Computed values

| formula | space group | system | measured | functional | remark | result |
|---|---|---|---|---|---|---|
| Ti2Nb2VN5 | I4mm, tetragonal | - | - | PET-OMat-S (machine-learned potential) | - | formation energy per atom -1.27 eV atom⁻¹ |
| cubic perovskite barium titanate | - | - | band gap = 3.41 eV (thermal gap from high-temperature equilibrium conductivity (above 600 C), conductivity minimum vs PO2) | DFT-PBE | - | calculated electronic band gap 1.70 eV |
| GeSi4 | R3m, rhombohedral | biaxially strained by +2% in the (10-10) plane, cell otherwise fixed | - | GFN1-xTB (tight binding) | - | orientationally averaged effective hole mass (harmonic average) 0.275 m_e; energy difference ΔE with respect to the unstrained lattice 10.21 meV/atom; average in-plane stress (tensile positive) 3.413 GPa |
| Cu2CoSiO4 | Pmn21 | - | - | PBE+U | - | average volume per atom 11.6 Å3/atom |
| AgAlSeS | I212121 | - | - | vdW-DF-cx | - | formation energy per atom -0.71 eV atom⁻¹ |
| SrPbSn2O6 | Pmm2, orthorhombic | - | - | DFT-PBEsol | - | Debye characteristic temperature from elastic data 444.0 K |
| Ba3Hg3As2P | P-6, hexagonal | - | - | DFT-r2SCAN | doubtful: it includes the strain energy of another functional's geometry | formation energy per atom -0.76 eV atom⁻¹ |
| AgCuCoSn | F-43m | - | - | DFT-PBEsol | - | electronic density of states near the Fermi level (within about 0.2 eV) 0.682 states/eV per atom; mean Fermi velocity ⟨vF⟩ 4.570 10⁵ m/s; spin polarization around the Fermi energy -32.28 %; maximum atom-resolved spin moment 0.636 μ_B |
| Ba3Ti2SnO9 | P4/mmm, tetragonal | - | - | DFT-PBEsol | - | electron effective mass 0.62 m_e |
| bcc antimony | - | - | Sb (R-3m): volume = 30.21 Å³/atom (299 K, diffraction) | SevenNet-0 (machine-learned potential) | - | average volume per atom 27.1 Å3/atom |
| NbW5 | Cmmm, orthorhombic | under 12 GPa | - | DFT-PBEsol | - | electronic density of states near the Fermi level (within about 0.2 eV) 0.407 states/eV per atom |
| zinc-blende InP | F-43m | -1% biaxial strain in the (001) plane | unstrained InP (F-43m): volume = 25.03 Å³/atom (diffraction) | PET-OMat-S+D3(BJ) (machine-learned potential) | - | average volume per atom 25.3 Å3/atom |
| alpha-NaFeO2-type SrHfN2 | - | - | a = 3.345, c = 17.678 Å (powder X-ray diffraction) | DFT-PBEsol | - | a 3.317 angstrom; unit-cell parameter c 17.59 angstrom; density ρ 8.744 g/cm^3; ⟨dNN⟩ 2.332 angstrom |
| In3Sb | Pmm2, orthorhombic | - | - | DFT (LDA) | - | average volume per atom 25.3 Å3/atom |
| Hf2Pt2Se3S5 | - | two-dimensional crystal, ε_biax = +3% in plane | - | DFT-PBE | - | VBM depth below vacuum 5.90 eV |
| TaReS2Se2 | P-6m2, hexagonal | - | - | DFT (LDA) | - | magnetization M 0.00 Bohr magnetons per atom |
| Pb2STe | C2/m | R-3m order | - | SevenNet-0 (machine-learned potential) | - | average volume per atom 31.2 Å3/atom |
| W3GeSi5 | Imm2, orthorhombic | ε_biax = +0.8% in the (001) plane | - | WC | - | calculated electronic band gap 0.00 eV |
| InGa5Te6 | - | sheet, -1.2% biaxial strain in its plane | - | PBE0@PBE | - | electron affinity 2.91 eV |
| BiI3 (bismuth triiodide) | P-3, trigonal | biaxially strained by +3.6% in the (0001) plane, cell otherwise fixed | - | PBE+D3(BJ) | doubtful | orientationally averaged effective hole mass (harmonic average) 4.342 m_e |
| Sc2AlGaO6 | Cm, monoclinic | ε_biax = +2.4% in the (010) plane | - | rSCAN | - | calculated direct band gap 3.140 eV |
| 1T-SnSe2 | P-3m1 | - | - | PBE+D3(BJ) | - | second-order elastic constant C33 30.87 GPa; second-order elastic constant C44 10.78 GPa |
| BiScO3 (bismuth scandate) | R3c, rhombohedral | ε_biax = -1.5% in the (0001) plane | - | LDA+SOC | - | calculated direct band gap 2.744 eV |
| KLaTi2O6 | Amm2, orthorhombic | - | - | MACE-MPA-0 (machine-learned potential) | without LO-TO splitting | highest-frequency Γ mode without LO–TO splitting 740 cm^-1 |
| zinc blende ZnO | - | ε_biax = -0.5% in the (111) plane | - | DFT-PBE | - | energy difference ΔE with respect to the unstrained lattice 0.450 meV/atom; average in-plane stress (tensile positive) -1.176 GPa |
| InGaAsSb | R3m | - | - | PET-MAD-S 1.6 (machine-learned potential) | - | formation energy per atom -0.32 eV atom⁻¹ |
| SnGe5N8 | F-43m | - | - | PET-MAD-S 1.6 (machine-learned potential) | - | bulk modulus B 222 GPa |
| 2H-SnS2 | P-3m1 | - | highest zone-centre phonon = 339 cm⁻¹ (single crystal, room-temperature far-infrared reflectivity) | DFT (LDA) | without LO-TO splitting | highest-frequency Γ mode without LO–TO splitting 337 cm^-1 |
| Ag2GaVTe4 | I-4, tetragonal | - | - | DFT (LDA) | - | magnetization M 0.25 Bohr magnetons per atom |
| TaMo2ReS8 | Pmm2, orthorhombic | ε_biax = -0.5% in the (010) plane | - | r²SCAN+D3(BJ) | - | average volume per atom 17.8 Å3/atom |
| Cd5S3SeTe | Imm2, orthorhombic | under 4 GPa | - | HSE06+D3(BJ) | - | calculated electronic band gap 1.52 eV |
| CrVSe4 | Imma, orthorhombic | under 1 GPa | - | DFT-PBE | - | largest Se–ligand distance in the first coordination shell 2.500 angstrom; volume change -2.370 % |